layered hexagonal (held flat) GaN with Ca on 16.7% of the cation sites and Ta on 8.33% of the cation sites, stress-free, one quasi-random Ga36Ca8Ta4N48 cell
functional: LDA
remark: not checked against measurements
a-axis length: 3.438 Å
c: 4.566 Å

two-atom system of uncharged Ge and Tc in free space, lowest-energy state found, with respect to the isolated atoms
functional: scalar-relativistic Hartree-Fock
remark: not checked against measurements
V(r = 1.3 Å): 44.02 eV
V(r = 1.4 Å): 28.84 eV
V(r = 1.5 Å): 18.60 eV
V(r = 1.6 Å): 11.80 eV
V(r = 1.8 Å): 4.516 eV
V(r = 2 Å): 1.141 eV

an intermediate of the gas-phase ligand exchange IrF6 + Al(CH3)3 → Ir(CH3)F5 + Al(CH3)2F, quartet, whose only reacting bonds are the old Ir-F and the new Al-F
functional: ωB97X-D3(BJ)
ΔS(298 K, 1 bar) relative to separated reactants: -96.4 J/(mol K)
bond length d_F–Al of the additional bond between the two reacting species: 1.88 Å
F–Al Mayer BO (additional inter-reactant bond): 0.53
net charge of the first reactant fragment from Hirshfeld population analysis: -0.17 e
sum of atomic spin populations over the first reactant: 2.01

amorphous Al2O3 surface with an OH density of 7.2 nm⁻², chlorotrimethylsilane adsorbed, surface cell area 1.11 nm²
functional: transition-state theory on r2SCAN+rVV10
remark: not checked against measurements; one patch of a glass that a learned potential made; the slab has a lower form
activation energy of non-dissociative desorption at 250 °C (Arrhenius): 0.59 eV
log10 of the attempt frequency for molecular desorption in s⁻¹ at 250 °C: 16.4
decadic logarithm of the molecular desorption rate constant in s⁻¹ at 150 °C: 9.4
decadic logarithm of the molecular desorption rate constant in s⁻¹ at 250 °C: 10.8
decadic logarithm of the molecular desorption rate constant in s⁻¹ at 350 °C: 11.7
decadic logarithm of the molecular desorption rate constant in s⁻¹ at 450 °C: 12.3

Zn atom dissolved interstitially in amorphous Ta50Si20N30, largest interstitial voids as initial sites, relaxed, arithmetic mean over sites
functional: PBEsol on r2SCAN geometries
remark: not checked against measurements; a learned potential made the glass
solution energy referenced to bulk Zn: 0.81 eV

PH adsorbed on Si-terminated PtSi(011) (axes b < a < c)
functional: rev-vdW-DF2
closest P(ads)–Si(surf) contact: 2.22 Å
closest P(ads)–Pt(surf) contact: 2.59 Å
P–H bond distance in the adsorbate: 1.44 Å

bare β-Ga2O3(010), surface Ga atom (bonded to 3 O; 0.4 Å below the surface's top heavy atom; one of 4 alike)
functional: HSE06 ΔSCF on r2SCAN+rVV10 geometries
remark: its lab check passed, but had no case like this; the surface is metastable, as it has a lower form; its calibration, in a metal, may not carry over
Ga 2p3/2 core ionization energy (vacuum-level reference, calibrated using one measured peak): 1123.72 eV

gas-phase reaction Al(CH3CH(CH2)CH3)2(N(CH3)2) → AlH(CH3CH(CH2)CH3)(N(CH3)2) + CH3C(CH2)CH3
functional: r2SCAN-D4//PBE0-D3(BJ)
remark: the same calculation in ωB97M-V missed its lab check on main-group barriers
transition-state enthalpy relative to reactants at 298 K, one step: 115.1 kJ/mol

clean Ru(0001), reaction [I]* + HfCp(NMe2)3 → NMe2* + [I]Hf(C5H5)(NMe2)2 (HfCp(NMe2)3 = (cyclopentadienyl)tris(dimethylamido)hafnium) at a full inhibitor layer of iodoethane (bound by EtI → C2H4* + I* + ½ H2; 2.5 per nm²), surface cell area 1.57 nm²
functional: optB88-vdW//r2SCAN+rVV10
remark: not checked against measurements; from a constrained structure, not a true saddle
transition-state energy relative to the separated reactants: 1.37 eV
surface reaction barrier starting from the adsorbed state: 2.37 eV

GaN(10-10) passivated with one OH group on every outermost Ga and one H atom on every outermost N, band of the bend of NH bonded to three Ga (the lower in wavenumber of 2 such; 2 modes per cell), 1.0 nm² surface cell
functional: rev-vdW-DF2
intensity-weighted band center in the harmonic approximation: 951 cm⁻¹

La2 Ni2 Zn1 (Immm), axes labelled in order of increasing length, a to c
functional: r2SCAN
unit cell dimension a: 4.399 Å
lattice parameter b: 5.483 Å
lattice constant c: 8.437 Å
experiment: a = 4.381, b = 5.459, c = 8.605 Å (single crystal, single-crystal diffraction, on the paper's own axes)

bare W(110), ordered monolayer of the carboxylic acid C19H38O2 (R-COOH → RCOO* + ½ H2, R = octadecyl)
functional: BEEF-vdW on rev-vdW-DF2 geometries
remark: not checked against measurements; a small difference, which magnifies errors
ΔE_rxn per additional molecule for a coverage change from 4.04 to 4.72 nm⁻² (exothermic if negative): -5.5 eV

As2 Hf3 (Pnma), r²SCAN geometry, b < c < a setting
functional: PBEsol + Boltzmann transport with a constant mean free path
remark: the same calculation in r2SCAN missed its lab check
ordinary Hall coefficient R0 at 295 K in a weak field parallel to a (negative for electron-like carriers): -5.02 ×10⁻¹⁰ m³/C
normal Hall coefficient at 295 K (low field along b, negative for n-type conduction): -17.6 ×10⁻¹⁰ m³/C
ordinary Hall coefficient R0 in the low-field limit (T = 295 K, H ∥ c, negative for electrons): 0.574 ×10⁻¹⁰ m³/C
directionally averaged low-field Hall coefficient R0 at T = 295 K: -7.34 ×10⁻¹⁰ m³/C

gas-phase conversion of TiBr4 to Ti(SiHCl2)Br3 via silylation by SiH2Cl2 with release of HBr
functional: PBE0-D3(BJ)//ωB97X-D3(BJ)
remark: not checked against measurements
enthalpy of the singlet transition state relative to the separated reactants at 298 K: 170.9 kJ/mol

Ge1 Si3 (P-4m2), Cr-for-Si substitution (CrSi), at the 2g position of the ordered alloy, a site surrounded by 2 Si and 2 Ge atoms at 2.38 Å on average
functional: HSE06
remark: less sure for a partly filled d or f shell; this method missed its lab check
(-/0) acceptor level above the valence band: 0.74 eV
(-/0) acceptor level below the conduction band: 0.19 eV

SiMe3(NMe2) adsorbed on bare TiN(111), ending in Ti, coverage 1.08 per nm², intact
functional: r2SCAN+rVV10
remark: the slab's magnetism is unchecked; the slab's magnetism is probably much exaggerated; at best metastable, as a reacted form is lower in r2SCAN+rVV10
adsorbate net charge from Bader analysis: -0.46 e
change in surface work function due to the adsorbate: -1.62 eV
absolute net spin population of the adsorbate from Hirshfeld analysis: 0.64 μB